DFT results

We ran PBEsol on Cu₂MnSiSe₄ (I4̄2m, #121) ((001)-plane biaxial strain: +0.8%) (remark: without LO-TO splitting) and found that its maximum zone-center phonon frequency (no LO-TO splitting) is 386 cm^-1.
We ran PET-MAD-S 1.6 (machine-learned potential) on Ca₂AuO₂Br (R3̄m, #166) (remark: without LO-TO splitting) and found that its maximum zone-center phonon frequency (no LO-TO splitting) is 614 cm^-1.
When CsPb2F5 (I4/mmm) is calculated with r2SCAN (remark: without LO-TO splitting), the maximum zone-center phonon frequency (no LO-TO splitting) is 307 cm^-1.
We ran MACE-MPA-0 (machine-learned potential) on Mg3RhGa2 (Immm) (+1% uniaxial strain along [100]) (remark: doubtful: it relaxed to a cell whose proportions differ from the given one's by over 8%; without LO-TO splitting) and found that its maximum zone-center phonon frequency (no LO-TO splitting) is 269 cm^-1.
When La₂RuC (Immm, #71) is calculated with MACE-MPA-0 (machine-learned potential) (remark: without LO-TO splitting), the maximum zone-center phonon frequency (no LO-TO splitting) is 658 cm^-1.
When Zr₂Ru (I4/mmm, #139) is calculated with PBEsol (remark: without LO-TO splitting), the maximum zone-center phonon frequency (no LO-TO splitting) is 240 cm^-1.
When NiAs-type NbS is calculated with LDA (remark: without LO-TO splitting), the maximum zone-center phonon frequency (no LO-TO splitting) is 404 cm^-1.
When Sr2Mg2SiGe (P4mm) (-2.25% uniaxial strain along [110], other dimensions held) is calculated with HSE06 (remark: without LO-TO splitting), the maximum zone-center phonon frequency (no LO-TO splitting) is 306 cm^-1.
We ran PET-OMat-S (machine-learned potential) on Al₄PAs₂Sb (I4̄2m, #121) (remark: without LO-TO splitting) and found that its maximum zone-center phonon frequency (no LO-TO splitting) is 395 cm^-1.
We ran PBEsol on MoPd4 (I4/m) (+3% biaxial strain in the (001) plane, other dimensions held) (remark: without LO-TO splitting) and found that its maximum zone-center phonon frequency (no LO-TO splitting) is 193 cm^-1.
We ran PET-OMat-S (machine-learned potential) on YSc₂AlN₄ (R3̄m, #166) ((101̄0) biaxial strain, ε∥ = +1.6%, ε⊥ = 0) (remark: without LO-TO splitting) and found that its maximum zone-center phonon frequency (no LO-TO splitting) is 625 cm^-1.
When WCu2 (P6/mmm) (on the lattice of TiCu2) is calculated with PBEsol (remark: without LO-TO splitting), the maximum zone-center phonon frequency (no LO-TO splitting) is 261 cm^-1.
When Ag₃AsS₄ (Pmn2₁, #31) is calculated with PET-OMAD-S+D3(BJ) (machine-learned potential) (remark: without LO-TO splitting), the maximum zone-center phonon frequency (no LO-TO splitting) is 388 cm^-1.
We ran PBEsol on tetragonal BaO2 (I4/mmm) (-2% uniaxial strain along [100]) (remark: without LO-TO splitting) and found that its maximum zone-center phonon frequency (no LO-TO splitting) is 919 cm^-1. When unstrained BaO2 (I4/mmm) is measured, the highest zone-centre phonon is 843 cm⁻¹ (powder, Raman).
When Cu₂AlBS₄ (I4̄, #82) ((001)-plane biaxial strain: -0.8%) is calculated with PBEsol (remark: without LO-TO splitting), the maximum zone-center phonon frequency (no LO-TO splitting) is 625 cm^-1.
We ran MACE-MPA-0 (machine-learned potential) on WAlO4 (Cmmm) (+1.2% biaxial strain in the (010) plane) (remark: doubtful: it relaxed to a cell whose proportions differ from the given one's by over 8%; without LO-TO splitting) and found that its maximum zone-center phonon frequency (no LO-TO splitting) is 724 cm^-1.
When BaLaZn2Si2 (P-3m1) is calculated with HSE06 (remark: without LO-TO splitting), the maximum zone-center phonon frequency (no LO-TO splitting) is 301 cm^-1.
We ran r2SCAN on W₂IrRu (Cmmm, #65) (remark: without LO-TO splitting) and found that its maximum zone-center phonon frequency (no LO-TO splitting) is 208 cm^-1.
When Sc₆Al₂O (Fm3̄m, #225) is calculated with HSE03 (remark: without LO-TO splitting), the maximum zone-center phonon frequency (no LO-TO splitting) is 423 cm^-1.
We ran r2SCAN on AgZnAsO₄ (I4̄, #82) ((001) biaxial strain, ε∥ = +1.5%, ε⊥ = 0) (remark: without LO-TO splitting) and found that its maximum zone-center phonon frequency (no LO-TO splitting) is 824 cm^-1.
When Rb₂YScSe₄ (P2/m, #10) is calculated with r2SCAN (remark: without LO-TO splitting), the maximum zone-center phonon frequency (no LO-TO splitting) is 246 cm^-1.
We ran PET-OMAD-S (machine-learned potential) on In₃GaAl₂N₆ (P3m1, #156) ((0001)-plane biaxial strain: -2.4%) (remark: without LO-TO splitting) and found that its maximum zone-center phonon frequency (no LO-TO splitting) is 786 cm^-1.
We ran r2SCAN on WRuCoCu (Pmmm, #47) (remark: without LO-TO splitting) and found that its maximum zone-center phonon frequency (no LO-TO splitting) is 270 cm^-1.
When Nb3Cu2 (I4/mmm) (at 4 GPa) is calculated with PBEsol (remark: without LO-TO splitting), the maximum zone-center phonon frequency (no LO-TO splitting) is 262 cm^-1.
We ran HSE06 on CuNiZn₂ (P4/mmm, #123) (remark: without LO-TO splitting) and found that its maximum zone-center phonon frequency (no LO-TO splitting) is 230 cm^-1.
When L12 ZrPt3 (Pm-3m) (+1.5% biaxial strain in the (001) plane) is calculated with HSE06 (remark: without LO-TO splitting), the maximum zone-center phonon frequency (no LO-TO splitting) is 169 cm^-1.
When omega-Zr (P6/mmm, #191) is calculated with HSE06 (remark: without LO-TO splitting), the maximum zone-center phonon frequency (no LO-TO splitting) is 166 cm^-1.
When InGa2AlN2As2 (Pm) (on the lattice of InGa2AlN2P2) is calculated with PBEsol (remark: without LO-TO splitting), the maximum zone-center phonon frequency (no LO-TO splitting) is 593 cm^-1.
When TaCo2B2 (I4/mmm) is calculated with r2SCAN (remark: without LO-TO splitting), the maximum zone-center phonon frequency (no LO-TO splitting) is 666 cm^-1.
We ran r2SCAN on Sr3BrCl5 (Amm2) (remark: without LO-TO splitting) and found that its maximum zone-center phonon frequency (no LO-TO splitting) is 217 cm^-1.
We ran r2SCAN on In₄AsSb₃ (Pmm2, #25) ((001)-plane biaxial strain: +1%) (remark: without LO-TO splitting) and found that its maximum zone-center phonon frequency (no LO-TO splitting) is 200 cm^-1.
When Zn3SSe2 (P31m) is calculated with r2SCAN (remark: without LO-TO splitting), the maximum zone-center phonon frequency (no LO-TO splitting) is 303 cm^-1.